According to GW (G0W0@HSE06), Ag2CdGeS3Se (space group #8) has a calculated band gap of 1.63 eV.
At the DFT-HSE06 level, MgBeZn2Se4 (space group Aem2) shows a calculated band gap of 3.13 eV.
At the DFT-HSE06 level, GdNiBi2 (space group #129) shows a calculated band gap of 0.00 eV.
At the r2SCAN0 level, MgHg3S4 (space group R3m) shows a calculated band gap of 1.76 eV.
At the r2SCAN+D3(BJ) level, C9H5N (space group P-1) (+1.5% biaxial strain in the (001) plane, other dimensions held) (remark: doubtful: a control may not isolate what it is meant to, or may not be quite as described) shows a calculated band gap of 3.10 eV.
At the DFT-PBEsol level, Y2Ga4ScAlN8 (space group Amm2) (-3% uniaxial strain along [001]) shows a calculated band gap of 1.44 eV.
At the HSE06+D3(BJ) level, InGeS3 (space group #162) shows a calculated band gap of 1.98 eV.
At the GW (G0W0@r2SCAN) level, Cs4Cu2PSb (space group #38) shows a calculated band gap of 1.79 eV.
According to DFT-HSE06, Ti2Pd3Au4 (space group C2/m) has a calculated band gap of 0.00 eV.
According to SevenNet-l3i5 (machine-learned potential), CsMg2Cu2As3 (space group #47) has a shear modulus (Hill average) of 10.04 GPa, a Young's modulus (Hill average) of 27.14 GPa, a Poisson's ratio (Hill average) of 0.352, a longitudinal speed of sound in a polycrystal of 3.081 km/s, a transverse speed of sound in a polycrystal of 1.473 km/s and an elastic Debye temperature of 171.1 K.
At the DFT-r2SCAN level, Rb4KNaAs2 (space group #187) shows a volume of 38.4 Å³ per atom.
At the DD-r2SCANH level, keatite (SiO2) (space group P43212) shows a calculated smallest direct gap of 10.26 eV. In the lab, SiO2 (P42/mnm) shows an optical gap of 8.75 eV (single crystal, 290 K, optical absorption threshold).
According to DFT-r2SCAN, Cs2FeBrF6 (space group #139) (-2.4% [110] uniaxial strain) has a net magnetic moment of 0.50 μB per atom.
At the r2SCAN+rVV10 level, PbPt2S3Se3 (space group #8) shows a calculated band gap of 0.00 eV.
According to DFT-PBEsol, NiAgAs (space group #216) has a density of 8.387 g/cm³, a mean distance to the nearest neighbour of 2.495 Å, a lattice constant a of 5.761 Å and a mean distance from the Ag site to its 4 nearest neighbours of 2.495 Å.
According to r2SCAN+SOC, SrCa4Ag5 (space group #123) (+1% (001) biaxial strain, out-of-plane dimension fixed) (remark: doubtful) has a density of states within about 0.2 eV of the Fermi level of 0.685 states/eV per atom.